{"formula": "Sc8Ti9RhB36", "sg": "R-3m", "xc": "r2SCAN, harmonic", "min ω_opt(Γ) (r2SCAN, < 0 if imaginary) [cm^-1]": 108, "ω_max(Γ) (r2SCAN, no LO-TO splitting) [cm^-1]": 869, "lowest r2SCAN vibrational frequency among modes that double the unit cell (negative for an imaginary mode) [cm^-1]": 100, "r²SCAN minimum phonon frequency (negative if imaginary, otherwise set to 0) [cm^-1]": 0, "maximum phonon frequency (r2SCAN) [cm^-1]": 874, "centre of gravity of the r²SCAN vibrational density of states [cm^-1]": 522}
{"formula": "Co2AlSi2", "sg": "P-3m1", "case": "point defect Se(i)", "xc": "r2SCAN", "remark": "with one Al atom pushed out of its site", "partial atomic volume of a single added Se atom [Å³]": 12.2}
{"formula": "Sr2ZnP2", "sg": "Ibam", "xc": "r2SCAN", "atomic volume [Å³/atom]": 25.1}
{"formula": "TbCu2In", "sg": "Fm-3m", "xc": "r2SCAN", "remark": "4f moments left out", "magnetic moment per atom [μB per atom]": 0.00}
{"formula": "Hf3Mn2Ga6 (011) surface", "sg": "Pmmn", "xc": "RPBE", "remark": "on the Mn side of (011), next to Mn", "RPBE energy of NH3 fragments coadsorbed on neighboring sites [eV]": -1.56}
{"formula": "ScIn2Sn (111) surface", "sg": "P4/mmm", "xc": "RPBE", "remark": "on (111), C next to In, O to In and Sc", "DFT-RPBE CO2 dissociation barrier starting from the gas-phase molecule [eV]": 0.892, "E_TS for CO2 dissociation in RPBE [eV]": 0.89}
{"formula": "Pr15TmI16O80", "sg": "C2", "xc": "r2SCAN", "remark": "4f moments left out", "magnetic moment per atom [μB per atom]": 0.00}
{"formula": "ordered Hg0.5Cd0.5Te", "sg": "R3m", "case": "point defect Li(i)", "xc": "r2SCAN+rVV10", "E_bind (single Li interstitial) [eV]": 0.60, "intercalation voltage for one added Li atom [V]": 0.60, "partial atomic volume of a single added Li atom [Å³]": 19.3, "change in total magnetic moment of the cell on adding one Li atom [Bohr magnetons]": 0.00}
{"formula": "ZrRhGe", "sg": "Pnma", "case": "(201) surface", "xc": "r2SCAN", "surface energy σ [J m⁻²]": 2.00}
{"formula": "TlCdCl3 (314) surface", "sg": "Pnma", "xc": "r2SCAN+rVV10", "surface energy σ [J m⁻²]": 0.35}
{"formula": "pyrite-type CdS2 (100) surface", "xc": "r2SCAN+rVV10", "ionisation energy [eV]": 5.23}
{"formula": "SrO3", "sg": "Aea2", "xc": "the study of doping limits (r2SCAN, against HSE06's band edges)", "p-type doping limit above the VBM [eV]": -0.72}
{"formula": "D022 TiAl3", "sg": "I4/mmm", "case": "interstitial Pd", "xc": "r2SCAN", "partial atomic volume of a single added Pd atom [Å³]": 23.2, "change in total magnetic moment of the cell on adding one Pd atom [Bohr magnetons]": 0.00}
{"formula": "CeIrAsN", "sg": "P4/nmm", "xc": "r2SCAN", "formation energy per atom [eV per atom]": -1.16}
{"formula": "MnTi2O4 (021) surface", "sg": "Pnnm", "xc": "RPBE", "ΔE_H (RPBE) [eV]": 0.09, "ΔE_O (RPBE) [eV]": -0.19, "DFT-RPBE ΔΔE_ads(H − O) [eV]": 0.28}
{"formula": "LaIrO3", "sg": "Pnma", "xc": "r2SCAN", "atomic volume [Å³/atom]": 12.7}
{"formula": "ordered Ba0.5Sr0.5O", "sg": "R-3m", "case": "point defect C(i)", "xc": "r2SCAN", "change in total magnetic moment of the cell on adding one C atom [Bohr magnetons]": 2}
{"formula": "Al4GeSb2Te", "sg": "I-42m", "xc": "the study of doping limits (r2SCAN+rVV10, against HSE06's band edges)", "upper limit of the Fermi level under n-type doping, measured down from the CBM [eV]": 0.63, "p-type doping limit above the VBM [eV]": 0.43}
{"formula": "Si2BP", "sg": "I-42d", "xc": "HSE06", "magnetic moment per atom [μB per atom]": 0.00}
{"formula": "BiPd2SbS2", "sg": "P21", "case": "elements: metals", "xc": "r2SCAN+rVV10", "lowest formation energy of an A_B + B_A antisite defect pair [eV]": -0.09}
{"formula": "KZnP", "sg": "P6_3/mmc", "xc": "r2SCAN", "atomic volume [Å³/atom]": 24.1, "experiment": "volume 24.48 Å³/atom (diffraction)"}
{"formula": "MgGa2SnAs4 (102) surface", "sg": "I-42m", "xc": "r2SCAN", "remark": "on (102), next to As and Ga", "activation barrier E_a for H2(ads) dissociation calculated with the r2SCAN functional [eV]": 0.58, "r2SCAN E_act for surface dissociation of H2 (gas-phase initial state) [eV]": 0.492, "E_ads(dissociated H2, adjacent fragments, r2SCAN) [eV]": -0.31, "E_TS for H2 dissociation in r2SCAN [eV]": 0.49}
{"formula": "Sc3GaO6", "sg": "R-3", "xc": "HSE06 (on a learned potential's structures, which DFT didn't relax again where its forces were small, with any size correction from that potential's own relaxations, and in HSE06's lattice)", "HSE06 hydrogen interstitial migration energy for three-dimensional diffusion [eV]": 0.873}
{"formula": "LiGeSbSe3", "sg": "P21/c", "xc": "r2SCAN+rVV10", "formation energy per atom [eV per atom]": -0.53}
{"formula": "CaLaAl3O7", "sg": "P21", "xc": "derived from HSE06, and from the study of self-trapping (r2SCAN, with the carrier's self-interaction removed), with any spin-orbit correction", "calculated energy gap, corrected for any spin-orbit coupling, minus the depth of the self-trapped hole (STH) state measured from the VBM [eV]": 3.41}
{"formula": "Cd5ZnO6", "sg": "P31m", "case": "neutral point defect V(Cd), cadmium-rich environment", "xc": "r2SCAN", "formation energy E_f [eV]": 5.10}
{"formula": "ZrVMo (031) surface", "sg": "Imma", "xc": "r2SCAN", "work function Φ [eV]": 3.59}
{"formula": "Mg2PtSi (0001) surface", "sg": "P6_3/mmc", "xc": "RPBE", "ΔE_N (RPBE) [eV]": -0.45}
{"formula": "Sc3Bi2Se", "sg": "P63/mmc", "xc": "r2SCAN+rVV10", "G [GPa]": 42, "modulus of elasticity in tension [GPa]": 105}
{"formula": "Ti3IrO (130) surface", "sg": "Cmcm", "xc": "r2SCAN", "work function Φ [eV]": 4.05}
{"formula": "V4Al2CN", "sg": "P-3m1", "xc": "r2SCAN", "density [g/cm3]": 5.05, "energy relative to the most stable decomposition products [meV/atom]": 20, "cohesive energy [eV per atom]": 5.52, "density of states at the Fermi level [per eV per atom]": 0.56}
{"formula": "ordered GaSb0.125As0.875", "sg": "F-43m", "case": "point defect H(i)", "xc": "the study of a defect (r2SCAN, against HSE06's band edges)", "formation energy of the defect with the Fermi level at mid-gap, under growth conditions that favour it [eV]": 2.00}